Formula  Symmetry  System  Theory  Remark  Result  experiment
SnPbGe₂  R3m, rhombohedral  -  revPBE+SOC  -  energy of formation 0.14 eV per atom  -
LiCuCl₂  R-3m, rhombohedral  at 9 GPa  DFT (r2SCAN)  -  lattice constant a 3.466 Å; lattice constant c 16.70 Å; density 4.054 g/cm³; mean distance to the nearest neighbour 2.431 Å; shortest distance from Cl to its first shell of neighbours 2.425 Å; longest distance from Cl to its first shell of neighbours 2.450 Å  -
HfSc2Fe  P4/mmm  on the lattice of HfTi2Fe  WC  -  density of states within about 0.2 eV of the Fermi level 0.876 states/eV per atom; mean Fermi velocity 3.102 10⁵ m/s  -
SbB₃P₄  R3m, rhombohedral  at 3 GPa  DFT-PBE  -  density of states within about 0.2 eV of the Fermi level 0.128 states/eV per atom  -
PbCdTe₂  Imma, orthorhombic  -  MS2  doubtful: it includes the strain energy of another functional's geometry  energy of formation -0.31 eV per atom  -
niobium dioxide  C2/m, monoclinic  under biaxial strain of +1.2% in the (100) plane  DFT (r2SCAN)  -  volume 13.7 Å³ per atom  unstrained NbO2 (I41/a): volume = 11.69 Å³/atom (diffraction)
ordered GaAs₀.₅Sb₀.₅  Pmm2, orthorhombic  under biaxial strain of +2% in the (001) plane  CHGNet 0.3.0 (machine-learned potential)  -  energy relative to the unstrained cell 1.913 meV/atom; mean in-plane stress, positive in tension 0.571 GPa  -
LiScMn₂O₄  P4/mmm, tetragonal  -  SevenNet-l3i5 (machine-learned potential)  not the ground state; without LO-TO splitting  top optical phonon 570 cm⁻¹  -
thortveitite-type cadmium pyroarsenate  -  -  revPBE+D3(BJ)  -  volume 14.2 Å³ per atom  volume = 13.55 Å³/atom (293 K, diffraction)
ordered Sn₀.₅Ge₀.₅N  Ima2, orthorhombic  -  DFT (r2SCAN)  -  longest distance from Ge to its first shell of neighbours 1.909 Å  -
VNbO₄  Cmmm, orthorhombic  AFM, alternating (110) planes  HSE03  -  net moment 0.00 μB per atom  -
ordered Mg₀.₅Zn₀.₅S₀.₅Se₀.₅  P3m1, trigonal  under biaxial strain of -1.2% in the (0001) plane  DFT-PBE  -  volume 23.7 Å³ per atom  -
ordered KTa₀.₅Nb₀.₅O₃  R3m, rhombohedral  +2.25% (0001) biaxial strain, out-of-plane dimension fixed  DFT-PBE  -  mean electron mass 1.23 electron masses  -
Ca₃LaGe₈  P-4m2, tetragonal  under biaxial strain of +0.5% in the (100) plane  DFT (r2SCAN)  -  computed band gap 0.00 eV  -
zinc-blende HgSe  F-43m  -  PET-MAD-S 1.6+D3(BJ) (machine-learned potential)  -  volume 29.3 Å³ per atom  volume = 27.98 Å³/atom (diffraction)
Ga₆PAs₅  P3m1, trigonal  -  DFT (r2SCAN)  -  energy of formation -0.46 eV per atom  -